Calculated properties

[GGA-PBEsol] Cd2Co3O5 [No. 119]: DOS within ~0.2 eV of EF = 0.641 states/eV per atom, maximum atom-resolved spin moment = 2.423 μ_B
[revPBE] PtNiSi [No. 216], at 20 GPa: DOS within ~0.2 eV of EF = 0.566 states/eV per atom, average band velocity magnitude at EF = 7.078 10⁵ m/s
[rVV10] CrNbS4 [No. 187], -1.2% biaxial strain in the (0001) plane (remark: doubtful): DOS within ~0.2 eV of EF = 0.455 states/eV per atom, E_strained − E_unstrained = 3.872 meV/atom, average in-plane stress (tensile positive) = -2.835 GPa
[GGA-PBEsol] Zr3V2N5 [No. 71]: DOS within ~0.2 eV of EF = 0.563 states/eV per atom, spin polarisation near the Fermi level = 32.11 %, maximum atom-resolved spin moment = 1.111 μ_B
[GGA-PBE] CaMnBi2 [P4/nmm], +1.5% shear strain between [110] and [001] (remark: not the ground state): DOS within ~0.2 eV of EF = 0.650 states/eV per atom, spin polarisation near the Fermi level = -14.25 %, maximum atom-resolved spin moment = 3.546 μ_B, E_strained − E_unstrained = 0.210 meV/atom, tangential stress = 0.250 GPa; vs measured: unstrained CaMnBi2 (P4/nmm): ordered moment 3.73 μB (for Mn, 10 K, neutron powder diffraction)
[LDA] WMoAs2I2 [P-6m2]: DOS within ~0.2 eV of EF = 0.763 states/eV per atom
[r²SCAN] B2 TiRu [No. 221], -1.2% uniaxial strain along [110]: DOS within ~0.2 eV of EF = 0.223 states/eV per atom, average band velocity magnitude at EF = 7.498 10⁵ m/s, E_strained − E_unstrained = 1.988 meV/atom, uniaxial stress (tension positive) = -3.264 GPa
[GGA-PBE] AgTlB4C4 [No. 10]: DOS within ~0.2 eV of EF = 0.256 states/eV per atom
[GGA-PBEsol] NbCu [No. 166]: DOS within ~0.2 eV of EF = 0.856 states/eV per atom, average band velocity magnitude at EF = 5.327 10⁵ m/s
[GGA-PBE] Co3Pd2Ge2Si3 [No. 65], at 8 GPa: DOS within ~0.2 eV of EF = 0.655 states/eV per atom
[GFN1-xTB (tight binding)] NbMoSSe3 [No. 156], -0.5% biaxial strain in the (0001) plane (remark: doubtful: it relaxed to a cell whose proportions differ from the given one's by over 8%): DOS within ~0.2 eV of EF = 0.772 states/eV per atom, E_strained − E_unstrained = 0.316 meV/atom, average in-plane stress (tensile positive) = -0.674 GPa
[GGA-PBE] TaNbAsP [No. 44], -2.4% biaxial strain in the (010) plane: DOS within ~0.2 eV of EF = 0.142 states/eV per atom, E_strained − E_unstrained = 16.52 meV/atom, average in-plane stress (tensile positive) = -6.810 GPa
[rev-vdW-DF2] CuZnO2 [No. 99]: DOS within ~0.2 eV of EF = 0.216 states/eV per atom, average band velocity magnitude at EF = 5.493 10⁵ m/s
[r2SCAN+rVV10] TiPtSe4 [No. 164], on the lattice of CrPtSe4: DOS within ~0.2 eV of EF = 0.279 states/eV per atom
[rVV10] ordered Hf0.5Zr0.5C [No. 166], +2.4% biaxial strain in the (11-20) plane: DOS within ~0.2 eV of EF = 0.148 states/eV per atom
[GGA-PBEsol] Pt3Ni3Pb2 [P-4m2] (remark: doubtful): DOS within ~0.2 eV of EF = 0.378 states/eV per atom
[SCAN] lithium monosilicide (LiSi) [No. 71]: DOS within ~0.2 eV of EF = 0.159 states/eV per atom, average band velocity magnitude at EF = 6.786 10⁵ m/s
[GGA-PBE] Ti5Al2C3 MAX phase: DOS within ~0.2 eV of EF = 0.333 states/eV per atom
[vdW-DF-cx] TiVSi4 [No. 38], +2.4% biaxial strain in the (010) plane, other dimensions held: DOS within ~0.2 eV of EF = 0.525 states/eV per atom
[GGA-PBE] cobalt aluminide (CoAl) [No. 221], on the lattice of IrAl: DOS within ~0.2 eV of EF = 0.605 states/eV per atom, average band velocity magnitude at EF = 2.751 10⁵ m/s, maximum atom-resolved spin moment = 0.123 μ_B, direction-averaged Drude plasma frequency = 3.614 eV, orientationally averaged ρλ figure of merit = 16.68 10⁻¹⁶ Ω m², spin polarisation near the Fermi level = 35.89 %
[GGA-PBEsol] nickel monosilicide (NiSi) [No. 59], -4.5% uniaxial strain along [001]: DOS within ~0.2 eV of EF = 0.269 states/eV per atom, average band velocity magnitude at EF = 5.896 10⁵ m/s, E_strained − E_unstrained = 31.36 meV/atom, uniaxial stress (tension positive) = -20.77 GPa
[GGA-PBE] Sr2BiTaO6 [No. 123]: DOS within ~0.2 eV of EF = 0.092 states/eV per atom
[GGA-PBEsol] ZrSiSe4 [No. 115], at 4 GPa: DOS within ~0.2 eV of EF = 0.190 states/eV per atom
[RPBE] PbSiCSn, 2D slab: DOS within ~0.2 eV of EF = 0.264 states/eV per atom